1. ordered AuGaS1.5Se0.5 (C2): HSE calculated bandgap 1.8 eV
2. Ag2InGaTe4 (I-4), at 4 GPa: evGW@r2SCAN calculated bandgap 1.4 eV [expt.: AgGa0.5In0.5Te2 (alloy, I-42d): band gap 1.14 eV (film, optical absorption)]
3. Sb3GaN4 (P3m1): HSE calculated bandgap 0.0 eV
4. Ba3OS2 (P-3m1): DD-RSH-CAM calculated bandgap 3.7 eV
5. Y6SnSiC2 (Fm-3m): HSE calculated bandgap 0.0 eV
6. AgGaTe2 (I-42d), +3% biaxial strain in the (110) plane, other dimensions held: HLE17 calculated bandgap 0.7 eV [expt.: unstrained AgGaTe2 (I-42d): band gap 1.15 eV]
7. ordered Sn0.5Si0.5PbO4 (Cmmm): GGA-PBEsol calculated bandgap 0.0 eV
8. LaZrSbO6 (P312): DD-RSH-CAM calculated bandgap 6.6 eV
9. Be2C3 (Pnnm), +3.6% uniaxial strain along [010], other dimensions held: DSH calculated bandgap 1.9 eV
10. YHfPdCu (F-43m): WC calculated bandgap 0.0 eV
11. Ga4Al2P3As3 (P-4m2): GW (G0W0@r2SCAN) calculated bandgap 2.0 eV
12. NiV2O6 (C2/m): HSE calculated bandgap 3.0 eV
13. Sc2HfIr2 (P-3m1): HSE12s calculated bandgap 0.0 eV
14. ordered CuIn0.5Ga0.5Te2 (I-4), at 8 GPa: HSE calculated bandgap 1.7 eV [expt.: CuIn0.5Ga0.5Te2 (alloy, I-42d): band gap 1.27 eV (film, optical absorption)]
15. LiScNiSn (F-43m): DD-RSH-CAM calculated bandgap 0.4 eV
16. W2Ru3Ag3 (Amm2), on the lattice of W2Ru3Ir3: HSE calculated bandgap 0.0 eV